Computed values

InGaPAs (R3m) (-3% (0001) biaxial strain) was studied in rev-vdW-DF2, where its computed bandgap equals 0.00 eV. Within LDA, Cu2GaPSe4 (I-42m) is found to have an average volume per atom of 21.6 Å³ per atom. Within LDA, SrCa3S4 (P4/mmm) is found to have a hole effective mass m_h* harmonically averaged over directions of 0.463 mₑ, a polycrystalline shear modulus in the Voigt-Reuss-Hill approximation of 42.17 GPa, a Young's modulus (Voigt–Reuss–Hill average) of 104.0 GPa, a single-crystal elastic constant C11 of 117.7 GPa and a single-crystal elastic constant C12 of 54.24 GPa. Within HSE, Pt3Ag2 (C2/m) is found to have a computed bandgap of 0.00 eV. Within GGA-PBEsol, BaInPdCd (R3m) is found to have a formation energy of -0.46 eV per atom. Within GGA-PBEsol, PdAu2Zn2 (R-3m) (-1% biaxial strain in the (0001) plane) (remark: without LO-TO splitting) is found to have a highest Γ-point phonon frequency of 197 1/cm. Within HSEsol, RuPt (Pmma) (on the lattice of RuRh) is found to have a computed bandgap of 0.00 eV. Within GGA-PBEsol, MgCdS2 (P-4m2) is found to have a static k value of 7.9. Within GGA-PBEsol, Na2In2SeTe3 (C2) is found to have a K_0 of 20 GPa. Within LDA, Ga3AsSb2 (P3m1) (external pressure of 2 GPa) is found to have an average volume per atom of 25.2 Å³ per atom. Within PBEsol+DMFT, VCuAl (P4/nmm) is found to have a largest screened d-shell local moment in the paramagnetic phase of 0.226 μ_B, a maximum equal-time d-shell moment of 1.895 μ_B and a mass enhancement factor of 1.236. corundum V2O3 (R-3c) (-1% biaxial strain in the (11-20) plane) was studied in GGA-PBEsol, where its unit cell dimension a equals 4.751 Å, its c equals 14.09 Å, its volumetric mass density equals 5.369 g/cc, its mean nearest-neighbour distance equals 1.936 Å, its shortest bond length from O to its first coordination sphere equals 1.935 Å and its longest O bond length in the first coordination shell equals 2.010 Å. As measured, unstrained V2O3 (R-3c) has a = 4.954, c = 13.989 Å (295 K, powder XRD). As measured, unstrained V2O3 (corundum, R-3c) has a density of 4.87 g/cm³ (given as specific gravity). BeMg3SeTeS2 (Cm) (+1.6% [010] uniaxial strain, lateral dimensions fixed) was studied in r²SCAN, where its mean nearest-neighbour distance equals 2.357 Å, its shortest bond length from Te to its first coordination sphere equals 2.508 Å and its longest Te bond length in the first coordination shell equals 2.804 Å. Al6Si5 (R-3c) was studied in evGW0@r2SCAN, where its computed bandgap equals 0.85 eV. Within GGA-PBEsol, WNbO4 (Imm2) is found to have a formation energy of -2.01 eV per atom. Within SevenNet-0 (machine-learned potential), KLaPbF6 (P3) is found to have a polycrystalline shear modulus in the Voigt-Reuss-Hill approximation of 21.71 GPa, a Young's modulus (Voigt–Reuss–Hill average) of 56.35 GPa, a single-crystal elastic constant C11 of 77.95 GPa, a single-crystal elastic constant C12 of 37.91 GPa, a single-crystal elastic constant C13 of 27.42 GPa and a single-crystal elastic constant C33 of 77.71 GPa.